{"formula": "sulvanite-type Cu3TaS4", "sg": "P-43m", "experimental value": "band gap 2.75 eV (powder, optical measurement)", "xc": "DD-RSH-CAM with spin-orbit coupling", "calculated band gap [eV]": 3.56}